Calculated properties

According to MACE-MPA-0 (machine-learned potential), rhombohedral Al$_{4}$CuPt$_{3}$ in R3, No. 146 has an elastic modulus C$_{44}$ of 58.78 GPa. When C (diamond, Fd-3m) is measured, the Poisson's ratio is 0.07 (298 K), the hardness is 8000 kgf/mm², the longitudinal speed of sound is 18 km/s (293 K), the transverse speed of sound is 12300 m/s and the Debye temperature is 2230 K (low-temperature value). At the MEAM (force field) level, 4H diamond (C) in P63/mmc shows an elastic modulus C$_{44}$ of 220.3 GPa, a Hill-averaged Poisson ratio of 0.225, a hardness (Vickers, empirical estimate) of 45.12 GPa, an aggregate compressional wave velocity V$_{P}$ of 15.42 km/s, a transverse wave speed c$_{T}$ in a polycrystalline solid of 9.182 km/s and a Debye characteristic temperature from elastic data of 1701 K. At the PET-OMAD-S (machine-learned potential) level, tetragonal BiSe$_{3}$ in P4/mmm, No. 123 shows an elastic modulus C$_{44}$ of 7.75 GPa, a Hill-averaged Poisson ratio of 0.380, an aggregate compressional wave velocity V$_{P}$ of 3.551 km/s, a transverse wave speed c$_{T}$ in a polycrystalline solid of 1.563 km/s and a Debye characteristic temperature from elastic data of 179.8 K. At the PET-OMat-S (machine-learned potential) level, VAuZn2 in P4/mmm shows an elastic modulus C$_{44}$ of 55.22 GPa, a Hill-averaged Poisson ratio of 0.355, an aggregate compressional wave velocity V$_{P}$ of 4.135 km/s, a transverse wave speed c$_{T}$ in a polycrystalline solid of 1.961 km/s and a Debye characteristic temperature from elastic data of 265.7 K. At the PET-MAD-S 1.6 (machine-learned potential) level, ZrNbN2 in P3m1 shows an elastic modulus C$_{44}$ of 155.4 GPa. At the PET-OMat-S (machine-learned potential) level, ThPtPb in P-62m shows an elastic modulus C$_{44}$ of 34.68 GPa, a Hill-averaged Poisson ratio of 0.349, an aggregate compressional wave velocity V$_{P}$ of 3.311 km/s, a transverse wave speed c$_{T}$ in a polycrystalline solid of 1.596 km/s and a Debye characteristic temperature from elastic data of 183.0 K. At the PET-MAD-S 1.6 (machine-learned potential) level, hexagonal copper indium oxide (CuInO$_{2}$) in P6$_{3}$/mmc, No. 194 (using the CuScO$_{2}$ cell parameters) shows an elastic modulus C$_{44}$ of 3.60 GPa and a Hill-averaged Poisson ratio of 0.437. According to PET-OMat-S (machine-learned potential), tetragonal KLi$_{2}$NaSe$_{2}$ in P4mm, No. 99 has an elastic modulus C$_{44}$ of 13.08 GPa, a Hill-averaged Poisson ratio of 0.257, an aggregate compressional wave velocity V$_{P}$ of 3.783 km/s, a transverse wave speed c$_{T}$ in a polycrystalline solid of 2.165 km/s and a Debye characteristic temperature from elastic data of 251.9 K. At the DFT (PBEsol) level, trigonal Cd$_{2}$STe in P3m1, No. 156 shows an elastic modulus C$_{44}$ of 11.86 GPa, a Hill-averaged Poisson ratio of 0.367, an aggregate compressional wave velocity V$_{P}$ of 3.514 km/s, a transverse wave speed c$_{T}$ in a polycrystalline solid of 1.609 km/s and a Debye characteristic temperature from elastic data of 175.1 K. In the lab, NbN (hexagonal epsilon-NbN, P63/mmc) shows a Poisson's ratio of 0.272 (ceramic, 300 K, ultrasonic interferometry), a longitudinal speed of sound of 8.77 km/s (ceramic, 300 K, ultrasonic interferometry), a transverse speed of sound of 4.91 km/s (ceramic, 300 K, ultrasonic interferometry) and a Debye temperature of 738 K (ceramic, 300 K, from elastic constants, ultrasonic interferometry). At the CHGNet 0.3.0 (machine-learned potential) level, WC-type niobium nitride shows an elastic modulus C$_{44}$ of 67.14 GPa, a Hill-averaged Poisson ratio of 0.418, an aggregate compressional wave velocity V$_{P}$ of 7.314 km/s, a transverse wave speed c$_{T}$ in a polycrystalline solid of 2.740 km/s and a Debye characteristic temperature from elastic data of 414.8 K. According to PET-OMat-S (machine-learned potential), Na3Fe3PdO8 in R-3m (remark: not the ground state) has an elastic modulus C$_{44}$ of 32.65 GPa, a Hill-averaged Poisson ratio of 0.265, an aggregate compressional wave velocity V$_{P}$ of 6.065 km/s, a transverse wave speed c$_{T}$ in a polycrystalline solid of 3.428 km/s and a Debye characteristic temperature from elastic data of 498.9 K. According to PET-OMat-S (machine-learned potential), hexagonal Fe$_{2}$IP in P$\bar{6}$m2, No. 187 has an elastic modulus C$_{44}$ of 12.47 GPa, a Hill-averaged Poisson ratio of 0.314, an aggregate compressional wave velocity V$_{P}$ of 3.606 km/s, a transverse wave speed c$_{T}$ in a polycrystalline solid of 1.879 km/s and a Debye characteristic temperature from elastic data of 242.7 K.